DFT results

formula & space group & case & theory & result & experiment \\
\hline
TiNbAl6 & Cmmm & - & MACE-MPA-0 (machine-learned potential) & formation energy -0.42 eV per atom & - \\
HfZr2Ru3 & P4/mmm & - & GGA-PBEsol & phonon-limited resistivity at 300 K 6.5 μΩ cm & - \\
Ir2RhAl3 & Cmmm & - & GGA-PBEsol & volume 13.3 Å³ per atom & - \\
VMnAl$_2$ & F$\bar{4}$3m, #216 & [110] axis strained uniaxially by -1% & HSE06 & calculated band gap 0.39 eV & - \\
Cd$_4$BeTe$_5$ & R3m, #160 & - & r²SCANh+SOC & calculated smallest direct gap 1.618 eV & - \\
Sr$_2$HfO$_4$ & Pbam, #55 & -1.5% biaxial strain parallel to (001) & r²SCAN & energy relative to the unstrained cell 5.341 meV/atom; mean in-plane stress, positive in tension -3.914 GPa & - \\
MgGa2S3Te & P1 & - & LDA & formation energy -0.84 eV per atom & - \\
La$_2$Mn$_3$CoGe$_4$ & C222, #21 & - & PET-OMat-S (machine-learned potential) & transverse speed of sound in a polycrystal 2.530 km/s; elastic Debye temperature 318.9 K & - \\
AgTlTe & Cmcm, #63 & - & GGA-PBEsol & formation energy -0.16 eV per atom & AgTlTe (Pnma): formation enthalpy = -64 kJ/mol (at 298 K, by electromotive force measurements) \\
Cd$_4$HgSeTe$_4$ & I$\bar{4}$, #82 & [110] axis strained uniaxially by +1.2% & HSE06 & calculated band gap 1.11 eV & - \\
Y$_4$CNS$_2$ & P2/m, #10 & - & rev-vdW-DF2 & volume 18.1 Å³ per atom & - \\
Pb$_3$Bi$_2$Se$_6$ & R$\bar{3}$m, #166 & - & DD-r²SCANH+SOC & calculated band gap 0.34 eV & - \\
Na$_2$TlPS$_4$ & I$\bar{4}$2m, #121 & - & HSE06 & calculated smallest direct gap 3.888 eV & - \\
Mg$_2$Li & C2/c, #15 & - & r²SCAN+SOC & formation energy -0.03 eV per atom & - \\
ScNiGa & P63/mmc & - & PBEsol+DMFT & largest lasting moment of a d shell in the paramagnet 0.037 μB; largest instantaneous moment of a d shell 1.028 μB; mass enhancement of the quasiparticles 1.145 & - \\
Sb$_2$O$_3$ & P2$_1$/c, #14 & under biaxial strain of -3.6% in the (010) plane, other dimensions fixed & PET-OMat-S+D3(BJ) (machine-learned potential) & lowest optical phonon at the zone centre (negative if imaginary) 23.27 cm⁻¹ & - \\